Simulation summary

formula, space group, case, functional, remark, result, experiment
IrIn2Sn2, P4/nbm, 2 + 2 superlattice, DFT (r2SCAN), -, calculated band gap 0.0 eV, -
americium(III) oxychloride (AmOCl), No. 129, -, DFT (r2SCAN), doubtful, DOS within ~0.4 eV of EF 0.780 states/eV per atom; spin polarization around the Fermi energy 100 %, -
3R-niobium(IV) selenide, -, -, DFT (LDA), -, average volume per atom 20 Å³ per atom, volume = 21.62 Å³/atom (diffraction)
Zr4FeCo, No. 97, -, MS0, -, DOS within ~0.4 eV of EF 0.929 states/eV per atom, -
Mg4RhNiAuAg, No. 160, (1+1) SL, DFT-PBEsol, -, average volume per atom 16 Å³ per atom, -
TaNbCr2C2, No. 156, -, PET-OMat-S (machine-learned potential), -, bulk modulus K 226 GPa, -
La2CoPdGe4Si2, P4mm, 1 + 1 superlattice, hybrid DFT (HSE06), -, calculated band gap 0.0 eV, -
gadolinium indate (GdInO3), No. 156, (1+1) SL, SevenNet-l3i5 (machine-learned potential), -, heat of formation -2.4 eV/atom, -
Pb2CdHgS3Se, No. 160, (1+1) SL, DFT (r2SCAN), -, average volume per atom 24 Å³ per atom, -
MgCrN2, P63/mmc, -, hybrid DFT (HSE06), -, calculated band gap 0.6 eV, -
Ti6ZnSn, No. 123, (1+1) SL, DFT (LDA), doubtful: it includes the strain energy of another functional's geometry, heat of formation -0.2 eV/atom, -
TaNbFe, No. 69, -, SevenNet-0 (machine-learned potential), -, heat of formation -0.2 eV/atom, -
V2IrRh, No. 65, (2+2) SL, DFT (r2SCAN), -, average volume per atom 13 Å³ per atom, -
ZrTaSeTe3, No. 156, -, OFR2, doubtful: it includes the strain energy of another functional's geometry, heat of formation -0.8 eV/atom, -
Hf2Sn2S7Te, No. 8, -, rev-vdW-DF2, -, average volume per atom 24 Å³ per atom, -
AlSbGa2Se4Te2, No. 160, (1+1) SL, PET-OMAD-S+D3(BJ) (machine-learned potential), -, average volume per atom 25 Å³ per atom, -
Ti2Co3Ir3, No. 166, (1+1) SL, hybrid DFT (HSE06), -, calculated band gap 0.0 eV, -
LaScAl2O6, No. 123, (2+2) SL, DFT (r2SCAN), -, harmonic average of the effective mass of holes over crystal directions 1.818 m0, -
ZrGaSn2, No. 139, -, OFR2, -, calculated band gap 0.0 eV, -
Mn2FeGa, No. 123, -, vdW-DF, -, magnetic moment per atom 1.4 μB per atom, "Mn2FeGa (tetragonal Heusler (D0_22-type), I4/mmm): saturation moment per atom = 0.1775 μB (5 K, magnetometry)"
ordered Ag2In0.5Ga0.5, No. 12, (2+2) SL, HSEsol, "doubtful: the k-mesh, or the interpolation on it, may be too coarse", DOS within ~0.4 eV of EF 0.245 states/eV per atom, -
Ag2AsPSe2, No. 31, (2+2) SL, DFT-PBEsol, "doubtful: the average over energy may be far from the value at the Fermi level itself, and can even change the other way", DOS within ~0.4 eV of EF 0.158 states/eV per atom, -
MnAlB, No. 12, -, DFT-PBEsol, -, heat of formation -0.3 eV/atom, -
Cu2AlGaO4, No. 13, (2+2) SL, DFT-PBEsol, doubtful, harmonic average of the effective mass of holes over crystal directions 1.050 m0, -